r2SCAN+rVV10 run on boron nitride (BN) (P-6m2), +0.5% [0001] uniaxial strain finished: cell volume per atom = 8.9 Å³ per atom; vs measured: unstrained BN (F-43m): volume 5.91 Å³/atom (diffraction)
PBEsol run on Cr2FeAl (Pmmm) (remark: doubtful) finished: cell volume per atom = 11.5 Å³ per atom
PET-MAD-S 1.6 (machine-learned potential) run on BaCu2InSn (I-4m2) finished: elastic tensor component C44 = 36.23 GPa, VRH Poisson's ratio = 0.275, longitudinal sound speed in the polycrystalline material = 3.579 km/s, transverse elastic wave velocity in the polycrystal = 1.995 km/s, Θ_D (elastic) = 230.8 K
HSE06 run on Al5P2As2Sb (R3m) finished: cell volume per atom = 23.1 Å³ per atom
r2SCAN run on BeCdHgSe3 (Cm) finished: ΔH_f = -0.61 eV per atom
LDA run on ZrIrBi (F-43m) finished: ΔH_f = -0.70 eV per atom
PET-MAD-S 1.6 (machine-learned potential) run on RbAgGaF5 (Pmmm) finished: ΔH_f = -2.53 eV per atom
r2SCAN run on Be2PN3 (Cmc21), +1.5% uniaxial strain along [001], other dimensions held finished: ε_s = 8.8
HSE06 run on ScSeF (Pnma), using the YSeF cell parameters finished: theoretical bandgap = 2.73 eV
PBEsol run on SnSi4C5 (R3m) finished: min. optical phonon freq. at Γ (imag. as negative) = 99.50 cm⁻¹, average ε_∞ = 7.590, lattice thermal conductivity κ_⊥ (normal to c) at 300 K = 170.3 W/m·K, long-wavelength index of refraction (isotropic average) = 2.755
PBEsol run on InGa4SbP4 (Cm) finished: bulk modulus B_0 = 72 GPa
vdW-DF-cx run on Pb3STeSe (C2/m) (remark: doubtful) finished: m_e* = 0.13 mₑ
r2SCAN run on MgIn2SnN4 (I-42m), using the MgGa2SnN4 cell parameters finished: average nearest-neighbour interatomic distance = 1.985 Å, ⟨d_NN⟩ (In site, 4-fold coordination) = 2.056 Å
PBEsol run on CuYTe2 (I-42d) finished: theoretical lowest direct bandgap = 1.192 eV
rVV10 run on AgGaP2S6 (C2) finished: bulk modulus B_0 = 34 GPa
r2SCAN run on CuTe (P42/mnm) finished: min. optical phonon freq. at Γ (imag. as negative) = 14.86 cm⁻¹